1. RuIrZn2 in R-3m: r2SCAN meta-GGA largest atomic moment 0.90 μB, magnetisation 0.00 T, size of the spin polarisation at Fermi level 0.0 %, lead of parallel spins over the best other order -18 meV per magnetic atom
2. Hf3Pt in Cmcm: DFT (PBE) volume 21 Å³ per atom
3. LaRuRh2Ge2 in Cmmm: r2SCAN meta-GGA formation energy -0.8 eV per atom
4. Li4Zn2Al4Si5 in I-4: r2SCAN meta-GGA volume 17 Å³ per atom
5. CsRb2F6 in C2/m: PBE0 calculated least direct gap 5.29 eV, density 3.56 g/cm³, energy above competing phases 5 meV/atom
6. Rb2CaMgH6 in Fm-3m: G0W0 from r²SCAN calculated excess of the least direct gap over the band gap by G0W0, before the exciton 0.00 eV
7. α-LiFeO2-type LiInO2: r2SCAN meta-GGA bulk modulus 108 GPa
8. Na3OsO4(OH)2 in P21/m: r2SCAN meta-GGA volume 11 Å³ per atom [measured: volume 11.71 Å³/atom (293 K, diffraction)]
9. Li4Fe3VO8 in Cmm2: r²SCAN+U net magnetic moment 0.0 μB per atom
10. Tl2Ba2W3O12 in P1: DFT (PBEsol) volume 21 Å³ per atom
11. AuGa in Pm-3m: r2SCAN meta-GGA volume 17 Å³ per atom [measured: AuGa (Pnma): volume 17.14 Å³/atom (diffraction)]
12. RbYS2 in R-3m: r²SCAN+rVV10 energy to give off solid S 4.11 eV per S atom, mass that the first step gives off as S 13.4 %